Computed values

compound	symmetry	system	theory	remark	result	expt.
orthorhombic LaRh	Cmcm	-	PBE	-	E_f -0.7 eV/atom	formation enthalpy -113 kJ/mol (298 K, high temperature calorimetry)
monoclinic InIO5	C2/m	-	HSE06+D3	-	computed bandgap energy 3.5 eV	-
tetragonal SnF2	-	against: Si	G0W0@r2SCAN	-	computed G0W0 band gap 5.61 eV	-
cubic ScAg2In	Fm-3m	-	PBE	-	mean atomic volume 20 A^3/atom	volume 18.97 Å³/atom (diffraction)
KSbF6	R-3	-	DD-RSH-CAM with spin-orbit coupling	-	computed bandgap energy 12.5 eV	-
rhombohedral Si2O(PO4)2	R-3m	-	r2SCAN	-	energy gain upon hole self-trapping 1.61 eV; self-trapped hole (STH) level above Ev 3.61 eV	-
rutile TiO2	P42/mnm	-	HSE06	-	computed bandgap energy 3.4 eV	band gap 3.0 eV (rutile)
orthorhombic Rh3Ir	Pnnm	-	PBE	-	mean atomic volume 14 A^3/atom	-
tetragonal TbNi2Sb2	P4/nmm	-	r2SCAN	4f levels left out	computed bandgap energy 0.0 eV	-
orthorhombic Nb2MoGaN	Cmcm	-	r2SCAN	-	mean atomic volume 14 A^3/atom	-
900 °C-grown WSe2 + 20% WS2 alloy (anion share 0.8, Ta dopant at 10^20 atoms/cm³)	-	-	VASP (PBEsol with hybrid band edges)	-	base-10 logarithm of the hole concentration per cm³ 19.03; acceptor level above the valence band maximum 0.167 eV; supersaturation Δμ -0.358 eV	-
TlAlF4	I4/mcm	-	r2SCAN	-	computed bandgap energy 4.7 eV	-